DFT results

PBE+D3(BJ) gives CdHgSTe [#156] (uniaxial strain ∥ [0001]: +1%, transverse dimensions constant) (remark: without LO-TO splitting) a top optical phonon of 249 cm-1. PET-OMAD-S (machine-learned potential) predicts that TaW [#129] has an energy of formation of -0.06 eV/atom. r²SCAN+D3(BJ) gives ordered SnS0.5Se1.5 [#164] (biaxial ε∥ = +1%, (0001) plane) a volume of 25.7 Å³/atom. LDA predicts that ordered Al0.75In0.25N [#221] has a lowest optical phonon at the zone centre (negative if imaginary) of 189.9 cm⁻¹ and a mean electronic relative permittivity of 5.938. PBE+D3(BJ) gives In8SSe6Te [#160] (biaxial ε∥ = -3%, (0001) plane) (remark: without LO-TO splitting) a top optical phonon of 276 cm-1. optB86b-vdW predicts that a freestanding sheet of ordered Mo0.5W0.5Se2 has an electron affinity of 3.87 eV. optB88-vdW gives HfSnTe6Zr [#156] (remark: doubtful: it includes the strain energy of another functional's geometry) an energy of formation of -0.66 eV/atom. MS2 predicts that cubic cesium tin chloride [#221] has a hole mass (harmonic mean over directions) of 0.088 m_e, a shear modulus (Hill average) of 10.38 GPa, a Young's modulus (Hill average) of 27.23 GPa, an elastic constant C11 of 54.13 GPa and an elastic constant C12 of 8.92 GPa. PBE predicts that Ba2Ge [#62] ([100] axis strained uniaxially by -1%) has an energy relative to the unstrained cell of 0.301 meV/atom and a uniaxial stress, positive in tension of -0.228 GPa. PBE+D3(BJ) predicts that C2NbSb [#186] (1 GPa) (remark: doubtful: the gap is so narrow that the bands may be inverted) has a hole mass (harmonic mean over directions) of 0.399 m_e. PET-MAD-S 1.6 (machine-learned potential) gives N6Nb3Ta2V [#156] a volume of 10.5 Å³/atom. PBEsol predicts that WSiGe [P3212] (+1.5% uniaxial strain along [0001]) has a volume of 14.2 Å³/atom. MACE-MPA-0 (machine-learned potential) predicts that HfZrO4 [Pc] (+1% uniaxial strain along [010]) has a volume of 11.6 Å³/atom. r²SCAN+D3(BJ) gives MgO2Sn [#99] a mean electron mass of 0.50 m_e. LDA gives NaBr (sodium bromide) [#221] a mean electron mass of 0.27 m_e. PBE predicts that γ-TeO2 [P212121] (+1.6% uniaxial strain along [100]) has a volume of 17.0 Å³/atom. As measured, unstrained TeO2 (P212121) has a volume of 15.23 Å³/atom (diffraction).